| compound | symmetry | case | functional | result | measured |
|---|---|---|---|---|---|
| Ge₇Si₄C₃ | R3m | under biaxial strain of +0.8% in the (0001) plane | PET-OMat-S (machine-learned potential) | V/N 18 A^3/atom | - |
| ScGaF₆ | R3̄ | - | PBEsol | calculated lowest direct bandgap 6.586 eV | - |
| PbV₂O₆ (lead metavanadate) | P3̄1m | - | r2SCAN0 | calculated lowest direct bandgap 2.498 eV | PbV2O6 (Pnma): band gap = 2.6 eV |
| BiVH₆ | R3̄ | - | PBEsol | calculated electronic band gap 0.0 eV | - |